Computed values

In$_{2}$NAs (P$\bar{4}$m2), substitutional germanium on the arsenic site, 1 out of 8; PBE; density of electronic states g(E) within roughly 0.4 eV on either side of the Fermi level 0.249 states/eV per atom
sinoite (Si$_{2}$N$_{2}$O), substitutional chlorine on the oxygen site, 1 out of 6; revPBE; total spin moment m$_{s}$ of the cell 1 Bohr magnetons; highest spin moment of any atom 0.260 Bohr magnetons
HfZr$_{2}$Ti$_{3}$H$_{6}$ (hafnium zirconium titanium hydride) (Pm); vdW-DF-cx; V/N 11 A^3/atom
wurtzite GaP (P63mc), (11-20) surface, 5.8 Å film; PBE+D3; computed band gap 1.2 eV [expt.: GaP (P63mc): band gap 2.19 eV (nanostructure, film, 10 K, photoluminescence excitation)]